Compound	Symmetry	Case	Functional	Remark	Result	lab value
PbAl$_{2}$HfO$_{6}$	P4/mmm	-	DFT-PBE	-	min. optical phonon freq. at Γ (imag. as negative) -216.4 1/cm	-
MgCd$_{2}$CoO$_{4}$	Cm	-	DFT-PBEsol	-	volume per atom 13.7 Å³ per atom	-
magnesium metasilicate (MgSiO$_{3}$)	R3c	-	rigid-ion Morse (force field)	-	B$_{0}$ 208 GPa	MgSiO3 (pyroxene): bulk modulus 107 GPa
Ti4CN3	Pmmm	+3% biaxial strain in the (001) plane	DFT-PBEsol	-	D(E) averaged from about 0.2 eV below to about 0.2 eV above E$_{F}$ 0.388 states/eV per atom; energy relative to the unstrained structure 29.47 meV/atom; average in-plane stress (σ$_{xx}$ + σ$_{yy}$)/2 (tensile > 0) 16.43 GPa	-
In$_{4}$Ga$_{2}$P$_{3}$As$_{3}$	Cm	-1% uniaxial strain parallel to [001]	PET-OMat-S (machine-learned potential)	-	volume per atom 25.9 Å³ per atom	-
ScGaO3	R32	+1.2% biaxial strain in the (0001) plane	DFT-PBE	-	cell length a 5.263 Å; unit-cell edge length c 13.95 Å; density ρ 4.844 g/cm³; nearest-neighbor distance averaged over all atoms 2.025 Å; minimum first-shell coordination distance d$_{min}$ of O 1.999 Å; longest O–X distance (X = first-shell neighbor) 2.231 Å	-
AuCuIn2O4	C2/m	-2.4% uniaxial strain along [100]	vdW-DF	-	calculated band-gap energy 0.44 eV	-
Zr$_{2}$N$_{2}$ClBr	Pmm2	+1.6% (001) biaxial strain	LDA (VWN)	-	calculated lowest direct bandgap 1.597 eV	-
ScAl5N6	P3m1	-	PET-MAD-S 1.6 (machine-learned potential)	-	shear modulus (VRH average) 89.25 GPa; Hill-averaged Young's modulus 230.5 GPa; elastic stiffness coefficient c$_{11}$ 340.5 GPa; elastic stiffness coefficient c$_{12}$ 114.5 GPa; elastic stiffness coefficient c$_{13}$ 104.9 GPa; elastic stiffness coefficient c$_{33}$ 326.3 GPa	-
ordered Ga$_{0.5}$Al$_{0.5}$As	P3m1	at 0.5 GPa	DFT-PBE	-	volume per atom 23.5 Å³ per atom	-
Sr$_{2}$SbCl	P4/mmm	-	DFT-PBEsol	-	min. optical phonon freq. at Γ (imag. as negative) -28.24 1/cm	-
Ba3Pb2	P43212	-	DFT-PBEsol	doubtful: the gap is so narrow that the bands may be inverted	CBM effective mass 0.49 m₀	-
PtNi$_{3}$GeSi$_{3}$	Pm	at 9 GPa	DFT-PBEsol	-	cell length a 5.177 Å; cell length b 3.398 Å; unit-cell edge length c 5.630 Å; density ρ 8.853 g/cm³; nearest-neighbor distance averaged over all atoms 2.291 Å; minimum first-shell coordination distance d$_{min}$ of Pt 2.345 Å	-
Mn$_{3}$PtN	R$\bar{3}$m	at 8 GPa	DFT-PBEsol	-	cell length a 5.260 Å; unit-cell edge length c 6.505 Å; density ρ 11.95 g/cm³; nearest-neighbor distance averaged over all atoms 2.019 Å; minimum first-shell coordination distance d$_{min}$ of N 1.866 Å; longest N–X distance (X = first-shell neighbor) 1.866 Å	-
Li$_{3}$InGa$_{2}$S$_{6}$	-	two-dimensional structure	PET-OMat-S (machine-learned potential)	-	mean in-plane stiffness (2D Young's modulus) 37.54 N/m	-
rocksalt barium sulphide	Fm$\bar{3}$m	-	DFT-PBE	-	total (electronic + ionic) dielectric constant 15.1	static permittivity 11.3
Cs$_{2}$Pb$_{2}$F$_{3}$Br$_{3}$	Pmm2	-	SevenNet-l3i5 (machine-learned potential)	-	volume per atom 34.4 Å³ per atom	-
Ni6SiTe2	I4mm	-	r2SCAN+rVV10	doubtful: it includes the strain energy of another functional's geometry	formation energy per atom -0.27 eV/atom	-
TiVGe$_{4}$	F222	uniaxial ε_[100] = +1.6%, ε$_{⊥}$ = 0	rev-vdW-DF2	-	D(E) averaged from about 0.2 eV below to about 0.2 eV above E$_{F}$ 0.477 states/eV per atom	-
YScSi	I4/mmm	-	DFT-PBE	-	B$_{0}$ 74 GPa	-
Ag3AsS3	C2/c	-1% uniaxial strain along [001]	DFT (LDA)	-	calculated band-gap energy 1.18 eV	unstrained Ag3AsS3 (R3c): band gap 2.0 eV (approximate)
NbN	Fm-3m	-	DFT-r2SCAN	-	volume per atom 11.0 Å³ per atom	volume 10.52 Å³/atom (diffraction)
Li$_{2}$Ga$_{2}$SiGe$_{3}$O$_{12}$	P1	-	MACE-MPA-0 (machine-learned potential)	-	shear modulus (VRH average) 38.22 GPa; Hill-averaged Young's modulus 101.6 GPa; polycrystalline Poisson's ratio ν (Hill average) 0.329; isotropic aggregate V$_{P}$ 5.885 km s⁻¹; transverse sound velocity v$_{t}$ of the polycrystalline aggregate 2.969 km s⁻¹; Debye temperature from elastic constants 441.4 K	-
ordered SnS0.5Se0.5Te	#156	-	LAK	doubtful: it includes the strain energy of another functional's geometry	formation energy per atom 0.09 eV/atom	-